- CaPdZn(101) surface [Pnma, No. 62]: r²SCAN workfunction 2.84 eV
- CdZn4Se5 [R3m, No. 160]: r2SCAN+rVV10 formation energy -0.79 eV per atom
- Co5Al4Ge(110) surface [P4/mmm, No. 123]: r²SCAN workfunction 4.87 eV
- Hf2C [P-3m1, No. 164]: r²SCAN density ρ 12.41 g/cm3, energy relative to competing phases 47 meV per atom, energy of cohesion 7.51 eV per atom, density of states at the Fermi level 0.57 per eV per atom
- τ-manganese aluminum(101) surface: the study of adsorption in BEEF-vdW (on RPBE's structures) BEEF-vdW ensemble standard deviation of the COOH adsorption energy 0.22 eV, σ_BEEF-vdW(ΔE_ads(COOH) − ΔE_ads(HCOO)) 0.23 eV, BEEF-vdW ensemble standard deviation of the HCOO adsorption energy 0.32 eV
- YVO4 [I41/amd], (100) surface: r²SCAN ΔE_H* (anion site) 0.24 eV
- Cu2HgSnSe3S [Cm, No. 8]: r2SCAN+rVV10 elongation of the equilibrium morphology 1, flatness of the minimum-surface-energy crystal shape 1.174, mean specific surface energy of the Wulff polyhedron 0.51 J/m², energy of formation of a 5 nm nanocrystal -0.240 eV per atom, sphericity Ψ of the equilibrium particle shape 0.94
- NiAs-type PtSb [P63/mmc, No. 194]: r²SCAN average volume per atom 21.0 Å^3/atom; vs expt.: volume = 20.20 Å³/atom (diffraction)